With PBEsol, we obtain for the (110) surface of BeZnS2 in I-42d (3.6 Å film) an IP of 6.5 eV. Calculations on the (100) surface of ZrS2 in P21/m (4.8 Å film) with EV93 yield an IP of 5.6 eV. Experiment gives ZrS2 (P-3m1) an ionisation energy of 6.9 eV (single crystal, (001) face, photoemission threshold). With WC, we obtain for a 2D slab of ordered AuBr<sub>0.5</sub>I<sub>0.5</sub> (remark: doubtful) an IP of 4.5 eV. Calculations on a (010)-oriented surface of barium disulfide (BaS<sub>2</sub>) in #15 (4.7 Å slab) with PBEsol yield an IP of 5.2 eV. With r2SCAN, we obtain for CsICl<sub>6</sub> (11-20) in #166 (20.0 Å slab) an IP of 7.5 eV. Calculations on rock salt lead(II) telluride (110) in #225 (13.7 Å slab) with r2SCAN yield an IP of 4.9 eV. Experimentally, PbTe (Fm-3m) has an ionisation energy of 5 eV (photoemission threshold). Calculations on a (100)-oriented surface of scandium tantalate (ScTaO<sub>4</sub>) in #31 (5.9 Å slab) with r2SCAN yield an IP of 7.2 eV. With r2SCAN, we obtain for NaGeP (10-10) in #186 (12.5 Å slab) an IP of 3.8 eV. With r2SCAN, we obtain for CaMg<sub>5</sub>P<sub>4</sub> (11-20) in #164 (4.2 Å slab) an IP of 4.6 eV. With HSEsol, we obtain for MgAg<sub>2</sub>SiS<sub>4</sub> (100) in #121 (13.7 Å slab) an IP of 6.9 eV. Calculations on LiYS<sub>2</sub> (101) in #141 (9.7 Å slab) with EV93 yield an IP of 5.6 eV. With PBEsol, we obtain for the (010) surface of Ga3BNAs3 in Cm (7.3 Å film) an IP of 5.1 eV.